Zr5Sb4 (space group P6_3/mcm, #193), -1% equibiaxial strain in (11-20) / PET-OMAD-S (machine-learned potential) / cell volume per atom 21.2 Å^3/atom
AlTa2C (space group P6_3/mmc, #194), at 15 GPa / r²SCAN+SOC / cell volume per atom 13.4 Å^3/atom
CoTiGe (space group P6_3/mmc, #194) / MACE-MPA-0 (machine-learned potential) / cell volume per atom 13.6 Å^3/atom
La5As4Sb (space group I4/mmm, #139), +0.75% equibiaxial strain in (001) / PET-OMat-S (machine-learned potential) / cell volume per atom 31.2 Å^3/atom
Ga5In3Se5S3 (space group P3m1, #156), at 1 GPa / HSE06+D3 / cell volume per atom 24.7 Å^3/atom
AuSn (space group Cmmm) / GGA-PBEsol / cell volume per atom 21.2 Å^3/atom [measured: AuSn (P63/mmc): volume = 22.35 Å³/atom (diffraction)]
YBi2Cu3O6 (space group C2/m) / GGA-PBEsol / cell volume per atom 16.3 Å^3/atom
Ti2HfTe6 (space group P-31m, #162), P-31m configuration, 33% heteroatomic pairs / BEEF-vdW / cell volume per atom 29.5 Å^3/atom